Calculated properties

Task: estimate the OFR2 result for Ac2O3 (P-3m1) (-3% biaxial strain in the (0001) plane).
Answer: average volume per atom 17.5 Å^3/atom
In experiments on unstrained Ac2O3 (P-3m1), the volume is 18.16 Å³/atom (diffraction).

Task: estimate the DFT-PBEsol result for Si2Ta (C2/m, #12).
Answer: average volume per atom 15.9 Å^3/atom
In the lab, Si2Ta (P6422) shows a volume of 14.47 Å³/atom (diffraction).

Q: What does PET-OMat-S (machine-learned potential) give for AuAgSn4 (Fd-3m)?
A: The average volume per atom is 26.1 Å^3/atom.

Task: estimate the DFT-PBEsol result for Ag2As2BaCa (P-3m1, #164) (-1.5% uniaxial strain along [11-20]).
Answer: average volume per atom 23.9 Å^3/atom